First-principles data

formula  symmetry  system  theory  result  measured
Nb2SnC MAX phase  P63/mmc  -  rVV10  average volume per atom 16.4 A^3/atom  -
EuKPSe$_{4}$  #11  -  revPBE+D3  computed energy band gap 0.00 eV  optical gap 1.88 eV (at an unstated temperature)
half-Heusler BiPdGd  -  -  AM05  heat of formation -0.94 eV/atom  -
MoF5  C2/m  -  vdW-DF-cx  net spin moment 0.00 μB per atom  -
C15 Cr$_{2}$Zr  -  -  rVV10  shear modulus (isotropic average) 57.3 GPa; isotropic Young's modulus 156 GPa; isotropic Poisson's ratio 0.357; second-order elastic constant C$_{11}$ 252 GPa; second-order elastic constant C$_{12}$ 146 GPa; second-order elastic constant C$_{13}$ 146 GPa  -
cubic ZrO$_{2}$  #225  -  optB86b-vdW  unit-cell edge length a 5.092 Å  a = 5.1 Å (fluorite)
BiCsGeS$_{4}$  #14  -  rev-vdW-DF2  computed E$_{g}$ (direct) 1.84 eV  -
β-Ga2O3  C2/m  on the r2SCAN structure  CAM-B3LYP  computed energy band gap 7.38 eV  band gap 4.87 eV (single crystal)